First-principles data

- Au$_2$PbBaAs$_2$ in P$\bar{3}$m1: HSE12s computed band-gap energy 0.00 eV
- CoPdRu in P3m1: PET-OMat-S (machine-learned potential) bulk modulus 195 GPa
- D022 niobium trialuminide, (110) plane strained biaxially by -2%: HSE06 average DOS within approximately ±0.2 eV of the Fermi level 0.113 states/eV per atom, total energy per atom referenced to zero strain 14.63 meV/atom, mean in-plane stress (negative in compression) -7.768 GPa
- ordered HfGe$_{0.5}$Si$_{0.5}$O$_4$ in P$\bar{4}$m2, ε$_{biax}$ = +1.5% in the (001) plane, all other strains zero: LDA effective mass of electrons 0.61 m_0
- MnZrGe in I4/mmm, +1.5% [001] uniaxial strain: SevenNet-l3i5 (machine-learned potential) V/N 16.6 Å3/atom
- Ga$_2$In$_2$BAs$_5$ in C2: HSE06 ΔE vs. I$\bar{4}$m2 order -0.649 meV/atom
- GaInS$_3$ in P6$_1$: HSE06 unit-cell edge length a 6.788 Å, lattice parameter c 18.14 Å, mass per unit volume 3.865 g cm⁻³, average nearest-neighbor distance 2.312 Å, shortest In–neighbor distance in the first coordination shell 2.492 Å, largest In–ligand distance in the first coordination shell 2.692 Å [measured: a = 6.631, c = 17.929 Å (single crystal, 100 K, single-crystal X-ray diffraction)]
- HfCo$_2$NiO$_6$ in R3, (0001) plane strained biaxially by +1.6%: PBEsol (remark: doubtful) net magnetic moment μ 0.20 μ_B/atom
- Ba2Cu2MnO2Se2 in I4/mmm: PBEsol mass per unit volume 6.672 g cm⁻³, average nearest-neighbor distance 2.388 Å, unit-cell edge length a 4.061 Å, lattice parameter c 19.52 Å, average Mn-site bond length (4 nearest neighbors) 2.030 Å
- FrAg2CuTe2 in C2/m: HSE06+BSE lowest direct exciton binding energy 0.523 eV, energy of the first bright exciton 2.395 eV
- ordered TiAuAl$_{0.5}$In$_{0.5}$ in P$\bar{4}$m2: MS1 heat of formation -0.53 eV atom⁻¹
- NiCu$_2$Ir in I4/mmm, (100) plane strained biaxially by -0.8%: PBEsol net magnetic moment μ 0.20 μ_B/atom
- Li$_4$OBr$_2$ in I4/mmm, (110) plane strained biaxially by +1%: r2SCAN (remark: doubtful: the differences between the cells may be largely numerical noise or rounding) total energy per atom referenced to zero strain 0.460 meV/atom
- Ni2VTaO6 in R3: r2SCAN+rVV10 net magnetic moment μ 0.20 μ_B/atom
- bismuth niobate in I4$_1$/amd: PBEsol low-frequency dielectric constant 88.0 [measured: BiNbO4 (phase not stated): static permittivity = 43 (ceramic, at microwave frequency)]
- Rh4Ni3PtGe4 in P-43m, at 3 GPa: vdW-DF-cx average DOS within approximately ±0.4 eV of the Fermi level 0.454 states/eV per atom
- barium zincate in P3$_1$21, +2% strain along the [0001] axis, no transverse cell relaxation: r2SCAN effective mass of electrons 0.39 m_0
- magnesium boron nitride in P4/mmm, (001) plane strained biaxially by +1%: LDA computed band-gap energy 0.18 eV
- C$_{12}$H$_{16}$NiO$_2$S$_8$ in P$\bar{1}$, pressurized to 4 GPa: HSE06+D3(BJ) computed band-gap energy 0.78 eV
- SrB$_2$O$_3$F$_2$ in P31m: HSE06 computed band-gap energy 9.42 eV
- C5H5ClIAs in P21/m, under 2 GPa pressure: TASK computed band-gap energy 2.93 eV
- BTe$_3$O$_3$F$_{15}$ in P6$_3$/m, (0001) plane strained biaxially by +3%: HSE06+D3 unit-cell edge length a 9.441 Å, lattice parameter c 9.032 Å, mass per unit volume 3.461 g cm⁻³, average nearest-neighbor distance 1.748 Å, shortest Te–neighbor distance in the first coordination shell 1.831 Å, largest Te–ligand distance in the first coordination shell 1.880 Å [measured: unstrained BTe3O3F15 (P63/m): a = 9.218, c = 9.207 Å (diffraction)]
- Pb$_2$SnLa$_6$ in Amm2: HSE06 average DOS within approximately ±0.2 eV of the Fermi level 0.791 states/eV per atom
- PbCd2SnSe4 in Pmmm: r2SCAN unit-cell edge length a 4.161 Å, lattice parameter b 5.887 Å, lattice parameter c 8.372 Å, mass per unit volume 7.017 g cm⁻³, average nearest-neighbor distance 2.929 Å